crystal	space group	case	theory	result	observed
silver dicyanamide (AgC2N3)	Pnma, no. 62	-	r²SCAN+rVV10+SOC	calculated smallest direct gap 3.845 eV	-
chalcopyrite silver gallium telluride	-	sheared by +1.2% between the [100] and [001] axes	HLE16	calculated smallest direct gap 0.992 eV	unstrained AgGaTe2 (chalcopyrite, I-42d): band gap = 1.32 eV (300 K)
RbY2TlSe4	P-6m2, no. 187	-	r²SCAN	calculated smallest direct gap 2.966 eV	-
In2Al5P3As4	R3m	-	LDA	calculated smallest direct gap 1.015 eV	-
Ga3Al3P2As4	P3m1, no. 156	-	HSE06	calculated smallest direct gap 1.801 eV; hole mass (harmonic mean over directions) 0.249 m_e	-
indium monosulfide (InS)	R3m, no. 160	-3.6% (0001) biaxial strain	r²SCAN+D3(BJ)	calculated smallest direct gap 1.927 eV	unstrained InS (Pnnm): smallest direct gap = 2.44 eV (single crystal, 300 K, optical measurements)
spinel zinc gallate	Fd-3m, no. 227	+3% uniaxial deformation along [110]	AM05	calculated smallest direct gap 2.625 eV	-
gamma-germanium nitride	-	+2% [001] uniaxial strain, lateral dimensions fixed	evGW0@PBEsol	calculated smallest direct gap 3.111 eV	-